DFT results

| crystal | symmetry | case | observed | method | remark | result |
|---|---|---|---|---|---|---|
| W2CrMn | Fm-3m | - | - | rev-vdW-DF2 | - | average DOS within approximately ±0.2 eV of the Fermi level 0.869 states/eV per atom; average vF 3.199 10⁵ m/s; C12 214.6 GPa; C44 111.9 GPa |
| scandium dioxide | P42/mnm | - | - | DFT-PBEsol | - | enthalpy of formation -2.54 eV atom⁻¹ |
| kyanite (Al2SiO5) | - | +3% uniaxial strain along [010] | Al2SiO5 (P-1): a = 7.126, b = 7.852, c = 5.572 Å (single crystal, single-crystal X-ray diffraction, on the paper's own axes); unstrained Al2SiO5 (kyanite, P-1): density 3.59 g/cm³ (given as specific gravity) | DFT-HSE06 | - | lattice parameter along the a axis 5.567 angstrom; lattice constant b 7.339 angstrom; c-axis lattice parameter 7.821 angstrom; D_calc 3.601 g/cm³; mean NN distance 1.717 angstrom; min. Al–1NN distance 1.815 angstrom |
| CaLa2CoBi | Imma | -0.5% biaxial strain in the (001) plane | - | DFT-PBEsol | - | average DOS within approximately ±0.2 eV of the Fermi level 0.662 states/eV per atom; energy relative to the unstrained structure 0.464 meV per atom; average in-plane normal stress (+ tensile, − compressive) -0.535 GPa |
| MnGaAl3 | Imma | - | - | PET-OMat-S (machine-learned potential) | - | enthalpy of formation -0.15 eV atom⁻¹ |
| ScBr2I | C2/m | +1.2% biaxial strain in the (001) plane | - | DFT-r2SCAN | doubtful | me* 1.63 m0 |
| In2Ga3As5 | Cm | - | - | DFT-PBEsol | - | enthalpy of formation -0.25 eV atom⁻¹ |
| TiSn3S6Se2 | C2 | - | - | DFT (LDA) | doubtful: it includes the strain energy of another functional's geometry | enthalpy of formation -0.64 eV atom⁻¹ |
| Hf2IrSi2 | C2/m | - | - | TM | - | average DOS within approximately ±0.2 eV of the Fermi level 0.461 states/eV per atom |
| Cr2MoCu12 | I4/m | - | - | PET-OMat-S (machine-learned potential) | - | volume per atom 12.5 Å^3/atom |
| Ag2SbGaTe4 | C2 | - | - | PET-OMat-S (machine-learned potential) | - | volume per atom 34.9 Å^3/atom |
| lithium hexahydridoplatinate(IV) | Fm-3m | +1% uniaxial strain along [110] | - | vdW-DF-C09 | - | energy relative to the unstrained structure 0.145 meV per atom; uniaxial stress (tension positive) 0.570 GPa |
| YNi2Zn | Pmma | +1.2% shear strain between [100] and [001] | - | PET-OMat-S (machine-learned potential) | - | energy relative to the unstrained structure 0.122 meV per atom; tangential stress 0.221 GPa |
| Bi2Si2O7 | Fd-3m | - | - | DFT-HSE06 | - | computed energy gap 3.81 eV |
| HfTi3CN2 | P1 | -1.6% uniaxial strain along [100] | - | DFT-r2SCAN | - | longest C bond length in the first coordination shell 2.220 angstrom; ⟨ε⊥⟩ 0.397 % |
| HfPtNi4 | F-43m | - | - | optB88-vdW | doubtful: it includes the strain energy of another functional's geometry | enthalpy of formation -0.53 eV atom⁻¹ |